Calculated properties

hexagonal HgBeS2 (space group No. 186) | PBEsol | bulk elastic modulus 70 GPa
trigonal CuIr3Ni2 (space group No. 156) | PET-OMat-S (machine-learned potential) | bulk elastic modulus 243 GPa
CsCl-type cesium auride (space group No. 221) | LDA | bulk elastic modulus 21 GPa
MgO (space group Fm-3m) | PET-MAD-S 1.6 (machine-learned potential) | bulk elastic modulus 163 GPa; vs experimental value: bulk modulus 162 GPa (halite)
tetragonal HfSnSiGeO8 (space group No. 119) | SevenNet-0 (machine-learned potential) | bulk elastic modulus 194 GPa
orthorhombic InGaNAs (space group No. 25) | MACE-MPA-0 (machine-learned potential) (remark: doubtful: it relaxed to a cell whose proportions differ from the given one's by over 8%) | bulk elastic modulus 75 GPa
SbTaO4 (space group Cmmm) | PBEsol | bulk elastic modulus 161 GPa
monoclinic ordered CuGa0.5Al0.5O2 (space group No. 12) | PBE (remark: doubtful) | bulk elastic modulus 158 GPa
tetragonal Sr2TaSnO6 (space group No. 123) | MACE-MPA-0 (machine-learned potential) | bulk elastic modulus 93 GPa
monoclinic Y3Sc4N7 (space group No. 8) | PET-OMAD-S (machine-learned potential) | bulk elastic modulus 177 GPa
hexagonal MoSeTe (space group No. 187) | rev-vdW-DF2 | bulk elastic modulus 45 GPa
rhombohedral ordered Ga0.5In0.5As0.5Sb0.5 (space group No. 160) | PBE | bulk elastic modulus 46 GPa
rock-salt tin monoselenide (space group No. 225) | PBEsol | bulk elastic modulus 56 GPa; vs experimental value: SnSe (Pnma): bulk modulus 31 GPa (isothermal)
orthorhombic InAu3O2 (space group No. 51) | PBE | bulk elastic modulus 51 GPa
quicklime (CaO) | MACE-MPA-0 (machine-learned potential) | bulk elastic modulus 107 GPa; vs experimental value: bulk modulus 114.7 GPa (lime, single crystal, 298 K, adiabatic)
rhombohedral RuNiSi4 (space group No. 166) | MACE-MPA-0 (machine-learned potential) | bulk elastic modulus 154 GPa
orthorhombic RuNbO4 (space group No. 65) | PBE | bulk elastic modulus 228 GPa
rock-salt germanium selenide | WC | bulk elastic modulus 68 GPa; vs experimental value: GeSe (Pnma): bulk modulus 37.9 GPa
L21 MnCo2Ga | r²SCAN | bulk elastic modulus 187 GPa
rhombohedral ordered ZnSe0.5Te0.5 (space group No. 160) | WC | bulk elastic modulus 57 GPa
monoclinic Ti3PtSi4 (space group No. 6) | MACE-MPA-0 (machine-learned potential) | bulk elastic modulus 131 GPa
rhombohedral La2YAlO6 (space group No. 148) | LDA | bulk elastic modulus 169 GPa
Al3PAs2 (space group P3m1) | PBEsol | bulk elastic modulus 77 GPa
Cd6S3Se2Te (space group P31m) | LDA | bulk elastic modulus 57 GPa
tetragonal K2NiO2 (space group No. 139) | MACE-MPA-0 (machine-learned potential) | bulk elastic modulus 37 GPa
tetragonal LaSnPb2 (space group No. 123) | PET-MAD-S 1.6 (machine-learned potential) | bulk elastic modulus 42 GPa
orthorhombic GeHfO4 (space group No. 65) | MACE-MPA-0+D3(BJ) (machine-learned potential) | bulk elastic modulus 202 GPa; vs experimental value: GeHfO4 (I41/a): bulk modulus 242 GPa
tetragonal PbSi2N4 (space group No. 122) | r²SCAN | bulk elastic modulus 190 GPa
tetragonal ordered Ge0.5Si0.5O2 (space group No. 82) | PBE | bulk elastic modulus 28 GPa
SiSn (space group P-3m1) | PBEsol | bulk elastic modulus 56 GPa
trigonal Cu3ZnS4 (space group No. 156) | MACE-MPA-0 (machine-learned potential) | bulk elastic modulus 73 GPa
cubic ordered ZrCoSb0.75P0.25 (space group No. 215) | PET-OMat-S (machine-learned potential) | bulk elastic modulus 127 GPa